Calculated properties

monoclinic Mg₂Nb₂O₇(010) slab (C2/m), slab thickness = 13.1 Å by hybrid DFT (HSE06) => ionization potential (IP) 8.12 eV
orthorhombic Ag₅CdSr₆Y₃ (Cmmm), near configuration by DFT (r2SCAN) (remark: doubtful) => pair interaction energy E_int (negative values indicate attraction) -0.024 eV
AgHS (C2/m), neutral H vacancy, 24-atom cell by hybrid DFT (HSE06) => calculated largest Eg near the Fermi energy 1.594 eV, calculated energy gap between occupied and unoccupied states 0.000 eV
tetragonal In₅Sc₄Ti(110) slab (P4/mmm), slab thickness = 6.6 Å by DFT (r2SCAN) => vacuum work function 3.88 eV
hexagonal O₆RbScSe₂ (P6₃mc) by DD-r²SCANH => calculated largest Eg near the Fermi energy 7.786 eV, calculated energy gap between occupied and unoccupied states 7.786 eV [observed: optical gap 4.9 eV (298 K, UV-vis diffuse reflectance)]
CuAl2O4 (Fddd), Ge substituting for Cu, 1 in 4 by hybrid DFT (HSE06) (remark: doubtful: the run may have ended in a false, metastable or unconverged electronic or spin state) => spin polarisation of the electronic states near the Fermi level -99.72 %, largest single-site spin moment (m_max) 0.406 μB
tetragonal CdLiPSe₄ (I-4), Zn incorporated on the Li sublattice (Zn_Li), substitution level 1/5 by optB88-vdW (remark: doubtful: it includes the strain energy of another functional's geometry) => energy of substitution 2.14 eV
tetragonal Mg₄O₅V (I4/m) by hybrid DFT (HSE06) (remark: not the ground state) => atomic volume 9.5 Å³ per atom
BaCaMg (C2/m), La substituting for Ca, 1 in 12 by DFT (PBEsol) => DOS within ~0.4 eV of EF 1.264 states/eV per atom
tetragonal Ba₂CuO₆U(100) slab (I4/m), slab thickness = 8.5 Å by DFT (r2SCAN) (remark: doubtful: the result may have an error that comes from the set-up or the analysis) => largest single-site spin moment (m_max) 0.621 μB
monoclinic As₂CdCu₅S₆Se₂ (Pm), distant dopant pair by hybrid DFT (HSE06) => DOS within ~0.4 eV of EF 0.188 states/eV per atom
orthorhombic ordered In₀.₈Ga₀.₂P₀.₈As₀.₂ (Imm2) by hybrid DFT (HSE06) => lattice parameter a 4.135 Å, length of lattice vector b 4.135 Å, c-axis lattice parameter 29.36 Å, ρ 4.816 g/cm³, mean nearest-neighbour distance 2.518 Å, minimum nearest-neighbour distance 2.428 Å
rocksalt CTa, Ti incorporated on the Ta sublattice (Ti_Ta), substitution level 1/27 by r²SCAN+SOC => DOS within ~0.4 eV of EF 0.280 states/eV per atom
Cu3Au-type Ir₃Nb, Al incorporated on the Nb sublattice (Al_Nb), substitution level 1/8 by DFT (PBEsol) => DOS within ~0.4 eV of EF 0.497 states/eV per atom
orthorhombic As₂BGa₂Sb(100) slab (Imm2), slab thickness = 9.7 Å by hybrid DFT (HSE06) => calculated E_gap 1.40 eV
La2LuScO6 (P-6m2), (11-20) surface, 7.5 Å film by DFT (r2SCAN) => E_vac − E_CBM 1.38 eV
LiBi3O4At2 (Amm2) by DFT (r2SCAN) => electron effective mass 0.37 m_e
hexagonal BaNi₂Si (P6₃/mmc), neutral Ni vacancy (V_Ni), 32-atom supercell, referenced to the pure elements by LAK (remark: doubtful: it includes the strain energy of another functional's geometry) => formation energy E_f 0.84 eV
hexagonal BiK₂Rb(11-20) slab (P-6m2), slab thickness = 15.4 Å by PET-MAD-S 1.6 (machine-learned potential) => E_surf 0.27 J/m2
trigonal MgPb₃Se₆Sn₂ (P3m1) by PET-OMAD-S (machine-learned potential) => elastic stiffness coefficient c44 40.51 GPa, ν (Hill average) 0.294
trigonal C₆Mn₂N₆Ru (P-31m), neutral N vacancy (V_N), cell size N_atoms = 30 by DFT (PBEsol) (remark: doubtful: the cell isn't fully relaxed) => net spin magnetization integrated over the cell 3 μB, largest single-site spin moment (m_max) 4.188 μB
trigonal Cs₂H₆MnNa (P-3m1) by r²SCAN+rVV10 => atomic volume 18.2 Å³ per atom
monoclinic ordered MoAs₀.₇₅P₀.₂₅ (Pm), Sb incorporated on the As sublattice (Sb_As) (site 1 of 3), substitution level 1/12 by DFT (PBEsol) => DOS within ~0.4 eV of EF 0.641 states/eV per atom
tetragonal CdSn₂Te₃(100) slab (I4/mmm), slab thickness = 8.8 Å by WC => E_vac − E_CBM 4.25 eV